* GaAl<sub>2</sub>N<sub>3</sub> [No. 156], (0001) plane strained biaxially by +1%: HSE06@PBE theoretical band gap 4.02 eV; vs measured: GaAl2N3 (alloy, P63mc): band gap 4.87 eV (film, optical transmittance and reflectance)
* SbO [Pm-3m]: r²SCAN+rVV10 theoretical band gap 0.00 eV
* NbAsP [No. 8], under uniaxial strain of -1.5% in the [010] direction: PW91 theoretical band gap 0.00 eV
* Mg3Zn2O5 [I4/mmm]: mBJ theoretical band gap 4.00 eV
* Hf<sub>2</sub>SiNb<sub>2</sub>N<sub>5</sub> [No. 71]: LAK theoretical band gap 0.00 eV
* TiCo6Ge6 [P6/mmm], +2% biaxial strain in the (11-20) plane, other dimensions held: DFT-PBEsol theoretical band gap 0.00 eV
* Mg<sub>2</sub>SnSe<sub>6</sub>Te, two-dimensional crystal: DFT-HSE06 theoretical band gap 1.56 eV
* PtCoSi<sub>2</sub> [No. 31]: WC theoretical band gap 0.00 eV
* CsSnBrI<sub>2</sub> perovskite [No. 123], (001) plane strained biaxially by +0.75%: DFT-r2SCAN theoretical band gap 0.52 eV; vs measured: unstrained CsSnBrI2 (phase not stated): optical gap 1.37 eV (Tauc plot)
* PtPdSe3S [P21], -3% uniaxial strain along [010]: r²SCAN+rVV10 theoretical band gap 0.71 eV
* Ag2SiO3 [Cmcm]: r²SCAN+rVV10 (remark: doubtful: it relaxed to a cell whose proportions differ from the given one's by over 8%) theoretical band gap 1.27 eV
* ordered Ba<sub>0.5</sub>Ca<sub>0.5</sub>FCl [No. 99], under uniaxial strain of -0.8% in the [001] direction: HSE06@PBE theoretical band gap 6.53 eV